Computed values

| compound | symmetry | system | theory | result | lab value |
|---|---|---|---|---|---|
| orthorhombic zinc orthovanadate | Cmce, no. 64 | - | PBE0 | computed minimum direct band gap 5.066 eV | band gap = 2.96 eV (powder, UV-vis absorption edge with integrating sphere) |
| zirconium disulfide | - | 2D sheet | DFT-LDA | VBM depth below vacuum 6.49 eV | - |